Computed values

Compound & Space group & Theory & Volume [Å³ per atom] & measured \\
\hline
Y2InAl & P4/mmm & DFT (r2SCAN) & 25.0 & - \\
tetragonal HgFeBr4 & P-42c & r2SCAN+U+rVV10 & 31.5 & - \\
EuNiAtO6 & P312 & r2SCAN+U & 13.4 & - \\
ZrAuZnSn & Pmmm, orthorhombic & DFT (r2SCAN) & 18.9 & - \\
CaNi$_{5}$Si$_{3}$ & Cmcm, orthorhombic & DFT (r2SCAN) & 13.6 & - \\
Y$_{2}$CuGa$_{3}$ & P3m1, trigonal & DFT (r2SCAN) & 19.8 & - \\
Na4AgCl5 & Immm & DFT (r2SCAN) & 21.9 & - \\
PdAgAuIn & I-4m2 & DFT (r2SCAN) & 17.4 & - \\
Y$_{3}$Mg$_{3}$IrPt$_{2}$ & P-62m, hexagonal & DFT (r2SCAN) & 21.0 & - \\
InTi$_{5}$Te$_{8}$ & C2/m, monoclinic & r2SCAN+rVV10 & 26.2 & - \\
Ba$_{2}$Ni$_{2}$Zn$_{7}$ & P-1, triclinic & DFT (r2SCAN) & 20.5 & - \\
BaRhZn2Ga & P4/mmm & DFT (r2SCAN) & 22.8 & - \\
V$_{2}$Pd$_{9}$Al & P4/mmm, tetragonal & DFT (r2SCAN) & 14.5 & - \\
C$_{16}$H$_{16}$CuN$_{2}$O$_{5}$ & P-1, triclinic & r2SCAN+rVV10 & 9.3 & - \\
CsAgPu2S4 & Cmcm & r2SCAN+rVV10 & 26.2 & - \\
Au$_{2}$GeTe$_{2}$ & P2$_{1}$/c, monoclinic & r2SCAN+rVV10 & 28.7 & - \\
InSb$_{2}$S$_{4}$F & C2/m, monoclinic & r2SCAN+rVV10 & 22.8 & - \\
C18H48Ge4Si & R3 & r2SCAN+rVV10 & 9.0 & - \\
Ba$_{2}$ZnSc(BO$_{3}$)$_{3}$ & P-1, triclinic & DFT (r2SCAN) & 13.0 & - \\
Ba3Fe2GaO9 & P-3m1 & r2SCAN+U & 12.4 & - \\
TiSbS$_{4}$ & C2/m, monoclinic & r2SCAN+rVV10 & 21.7 & - \\
PtAgAuZn & P4mm, tetragonal & DFT (r2SCAN) & 15.8 & - \\
Ti$_{6}$ZnSb$_{2}$ & P-62m, hexagonal & DFT (r2SCAN) & 17.9 & - \\
Cs$_{2}$Ni$_{3}$CoF$_{12}$ & C2/m, monoclinic & r2SCAN+U & 14.8 & - \\
B$_{2}$TeO$_{5}$ & C2/c, monoclinic & r2SCAN+rVV10 & 13.0 & - \\
C$_{11}$H$_{13}$NO & P2$_{1}$, monoclinic & r2SCAN+rVV10 & 8.5 & - \\
Sc$_{11}$Ge$_{10}$ & I4/mmm, tetragonal & DFT (r2SCAN) & 19.2 & - \\
bismuth arsenide (BiAs) & Fm-3m, cubic & r2SCAN+rVV10 & 26.5 & - \\
BBO (BaB$_{2}$O$_{4}$) & Imma, orthorhombic & DFT (r2SCAN) & 11.2 & BaB2O4 (R3c): volume 13.73 Å³/atom (293 K, diffraction) \\
Ti$_{3}$Ge & Pmmn, orthorhombic & DFT (r2SCAN) & 16.0 & - \\
Zn$_{2}$(O$_{2}$)F$_{4}$ & C2/m, monoclinic & r2SCAN+rVV10 & 12.7 & - \\
(NH$_{4}$)$_{2}$V(NH$_{3}$)Cl$_{5}$ & Pnma, orthorhombic & r2SCAN+U+rVV10 & 11.8 & - \\